Calculated properties

formula	symmetry	case	theory	remark	result	experiment
tetragonal Hf3NbO8	P-4m2	-	DFT (r2SCAN)	doubtful: it includes the strain energy of another functional's geometry	ΔHf -3.44 eV/atom	-
MgSnN2	P3m1	+1.6% biaxial strain in the (11-20) plane	DFT (PBE)	-	cell length a 3.485 angstrom; c 5.686 angstrom; ρ 4.812 g/cm³; mean nearest-neighbour (NN) spacing 2.074 angstrom; d_min(N–first shell) 2.020 angstrom; distance from N to its farthest first-shell neighbor 2.200 angstrom	-
hexagonal InSn	P63/mmc	-	DFT (PBE)	doubtful: it includes the strain energy of another functional's geometry	total energy with respect to the C2/m structure 84.05 meV per atom	-
Na3SbO4	I-43m	-	MACE-MPA-0 (machine-learned potential)	-	ΔHf -1.59 eV/atom	Na3SbO4 (phase not stated): formation enthalpy -352 kcal/mol, or -1.91 eV/atom (298 K)
CaSrTi2O6	P4/mmm	-	DFT (r2SCAN)	-	ρ 4.520 g/cm³; mean nearest-neighbour (NN) spacing 2.096 angstrom; cell length a 3.886 angstrom; c 7.769 angstrom; avg. NN distance at the Ti site (6 neighbors) 1.943 angstrom	-
cubic Co4Ga13P4	F-43m	-	DFT (PBE)	-	ΔHf -0.06 eV/atom	-
Al2NP	P3m1	-	PET-OMAD-S (machine-learned potential)	-	ΔHf -0.71 eV/atom	-
trigonal W2SSe3	P3m1	-0.5% strain applied along the [1-100] axis	PBE+D3(BJ)	-	wavenumber of the lowest-lying optical phonon at the Brillouin zone centre (negative if imaginary) 27.67 1/cm; mean electronic dielectric constant ε∞ 12.79; directionally averaged long-wavelength refractive index 3.577	-
CdHgZn3Te5	Cm	+1% uniaxial strain along [001]	PET-OMat-S (machine-learned potential)	-	atomic volume 32.3 Å^3/atom	-
Mn2NCl	P3m1	-	DFT (LDA)	-	DOS within ~0.2 eV of EF 0.706 states/eV per atom; mean Fermi speed 1.820 10⁵ m/s; spin polarisation in the vicinity of the Fermi level 34.87 %; largest on-site spin moment 3.462 μ_B	-
orthorhombic AlB3N2As2	Pmm2	-	DFT (LDA)	-	ΔHf -0.13 eV/atom	-
MnFePd3Ni3	Amm2	-	DFT (r2SCAN)	-	net magnetic moment μ 1.30 μB/atom	-
tetragonal IrCoAl2	P4/mmm	+0.8% strain applied along the [100] axis	DFT (LDA)	-	net magnetic moment μ 0.00 μB/atom	-
orthorhombic Cd4HgS5	Imm2	+3% (001) biaxial strain, out-of-plane dimension fixed	r²SCAN+rVV10	-	conduction-band effective mass 0.11 m0	-
CdZnS2	P-4m2	-1% uniaxial strain along [110]	Stillinger-Weber (force field)	-	strain energy per atom 0.529 meV per atom; uniaxial stress (tension positive) -0.759 GPa	-
monoclinic SnSi5C2Ge4	Cm	+1.6% strain applied along the [100] axis	DFT (LDA)	-	calculated energy gap 0.00 eV	-
rhombohedral Sc2InGaO6	R3	uniaxially strained by +3% along [1-100], zero transverse strain	DFT (r2SCAN)	without LO-TO splitting	highest Γ-point phonon frequency 621 1/cm	-
monoclinic GeSi7	Cm	pressurized to 1.5 GPa	PET-MAD-S 1.6 (machine-learned potential)	-	atomic volume 20.1 Å^3/atom	-
TaB2	P63/mmc	-	MACE-MPA-0 (machine-learned potential)	-	K0 338 GPa	TaB2 (AlB2-type hexagonal, P6/mmm): bulk modulus 336.3 GPa (powder, equation of state from high-pressure X-ray diffraction)
cubic RbCuSe	F-43m	-	SevenNet-l3i5 (machine-learned potential)	-	ΔHf -0.05 eV/atom	-
monoclinic CdHg2Se3	C2	-	DFT (PBEsol)	doubtful	b lattice parameter 4.315 angstrom	-
tetragonal Sr2TiPbO6	P4/mmm	-	hybrid DFT (HSE06)	-	calculated minimum direct band gap 2.349 eV	-
cubic zinc(II) oxide (ZnO)	F-43m	-	DFT (r2SCAN)	-	atomic volume 11.8 Å^3/atom	ZnO (P63mc): volume 11.90 Å³/atom (293 K, diffraction)
Si3C2	Cm	+0.8% uniaxial strain along [010]	GFN1-xTB (tight binding)	-	atomic volume 13.2 Å^3/atom	-